Calculated properties

Measurements on LiCoO2 (R-3m) find a volume of 8.06 Å³/atom (diffraction). When LiCoO₂ in C2 is calculated with r2SCAN, the cell volume per atom is 8.0 Å3/atom.
Experiment gives BaCuN (C2/c) a volume of 20.67 Å³/atom (diffraction). When BaCuN in C2/c is calculated with r2SCAN+rVV10, the cell volume per atom is 20.3 Å3/atom.
We ran r2SCAN on V₃PTe₃ in P6₃/m and found that its cell volume per atom is 23.4 Å3/atom.
When Cs8Fe2O3Se4 in P-3m1 is calculated with r2SCAN+rVV10, the cell volume per atom is 33.3 Å3/atom.